DFT results

Crystal; Method; E_f [eV/atom]; lab value
rock-salt uranium nitride; OFR2; -1.4; formation enthalpy = -290.8 kJ/mol, or -1.507 eV/atom (298.15 K, National Bureau of Standards selected thermochemical value)